Simulation summary

Task: estimate the r2SCAN result for D022 VPt3 (space group I4/mmm) (-1.5% biaxial strain in the (100) plane).
Answer: computed electronic band gap 0.00 eV

Task: estimate the HISS result for weberite-type La3NbO7 (space group Pnma, No. 62).
Answer: computed electronic band gap 5.18 eV
When La3NbO7 (phase not stated) is measured, the band gap is 3.9 eV (powder).

Q: What does r²SCAN0 give for CuLuTe2 (space group R-3m, No. 166)?
A: The computed electronic band gap is 2.11 eV.

Q: What does v2-sregTM give for CoPd4Zn (space group P4/mmm, No. 123)?
A: The computed electronic band gap is 0.00 eV.

Task: estimate the HSE06 result for benitoite-type BaSi4O9.
Answer: computed electronic band gap 6.22 eV

Task: estimate the rev-vdW-DF2 result for rhombohedral S (under biaxial strain of +2.25% in the (0001) plane, other dimensions fixed).
Answer: computed electronic band gap 1.68 eV
As measured, unstrained S (Fddd) has a band gap of 2.65 eV (298 K).

Q: What does r2SCAN give for Ca5S4Se (space group C2/m) (+0.75% shear strain between [001] and [010])?
A: The computed electronic band gap is 2.67 eV.

Task: estimate the r2SCAN result for Ba2Mg2PBiO (space group Cm, No. 8).
Answer: computed electronic band gap 1.11 eV

Task: estimate the HSEsol result for Mg7Sn (space group Fm-3m, No. 225) (under biaxial strain of +3% in the (001) plane, other dimensions fixed).
Answer: computed electronic band gap 0.00 eV

Q: What does HSE06 give for Ca2CuGa3Al4 (space group P-4m2, No. 115)?
A: The computed electronic band gap is 0.00 eV.

Task: estimate the TPSS result for 2H-SiC (space group P63mc) (started as wurtzite).
Answer: computed electronic band gap 2.37 eV
When SiC (P63mc) is measured, the band gap is 3.3 eV (2H, indirect).

Q: What does HSE06 give for zincblende InSb (space group F-43m, No. 216)?
A: The computed electronic band gap is 0.33 eV.
As measured, InSb (F-43m) has a band gap of 0.17 eV (zinc blende, 300 K, FTIR transmittance).

Q: What does vdW-DF-cx give for MnAl6 (space group Cmcm, No. 63)?
A: The computed electronic band gap is 0.00 eV.
When MnAl6 (Cmcm) is measured, the band gap is 0 eV (metallic, no gap).

Q: What does r2SCAN give for Sc4SSe5 (space group C2/m, No. 12)?
A: The computed electronic band gap is 0.00 eV.

Task: estimate the WC result for PbSnTe2 (space group P-1) (P-1 order).
Answer: computed electronic band gap 0.21 eV

Task: estimate the HSE06 result for Ag2CdSiS2Se2 (space group C2, No. 5) (+1.6% [010] uniaxial strain).
Answer: computed electronic band gap 1.72 eV

Task: estimate the PBEsol result for MgCd2S3 (space group P3m1).
Answer: computed electronic band gap 1.50 eV

Q: What does HSEsol give for K4Cd4As2BiSb (space group I4mm, No. 107) (-3.6% isotropic strain within the (110) plane)?
A: The computed electronic band gap is 0.41 eV.

Q: What does LDA give for Hg4SnS4Te (space group R3m, No. 160)?
A: The computed electronic band gap is 0.00 eV.

Q: What does r²SCAN+D3(BJ) give for TiTaS2Te2 (space group P3m1, No. 156)?
A: The computed electronic band gap is 0.00 eV.

Q: What does optB86b-vdW give for RuPtNi4Si6 (space group Pmm2, No. 25)?
A: The computed electronic band gap is 0.00 eV.

Q: What does optB86b-vdW give for La2NiSb (space group Pnma, No. 62)?
A: The computed electronic band gap is 0.00 eV.

Task: estimate the HSE06 result for Cd2Hg2S3Se (space group Pm) (-1.5% biaxial strain in the (010) plane).
Answer: computed electronic band gap 1.01 eV

Task: estimate the HSE06 result for TaNb3Pt2Si4 (space group Cm) (on the lattice of TaNb3Ni2Si4).
Answer: computed electronic band gap 0.00 eV

Q: What does HSE06 give for AlBAs2 (space group R3m)?
A: The computed electronic band gap is 1.32 eV.

Q: What does HSE06 give for HfZr2C2 (space group P3m1, No. 156)?
A: The computed electronic band gap is 0.00 eV.

Q: What does TASK give for Mn3WO6 (space group R-3, No. 148) (-0.5% [11-20] uniaxial strain) (remark: not the ground state)?
A: The computed electronic band gap is 1.61 eV.

Task: estimate the r²SCAN+SOC result for Ba2TiMoO6 (space group Fm-3m).
Answer: computed electronic band gap 0.00 eV

Task: estimate the r2SCAN result for SrAg2Pt (space group Cmcm, No. 63).
Answer: computed electronic band gap 0.00 eV

Task: estimate the HSE06 result for ZrTa3Pt2Ge4 (space group P1, No. 1) (P1 ordering, 50% unlike pairs).
Answer: computed electronic band gap 0.00 eV

Q: What does HSE06 give for AuZrP2 (space group P4/nmm, No. 129)?
A: The computed electronic band gap is 0.00 eV.

Task: estimate the r²SCAN-L result for TaNi6Ga (space group P4/mmm, No. 123).
Answer: computed electronic band gap 0.00 eV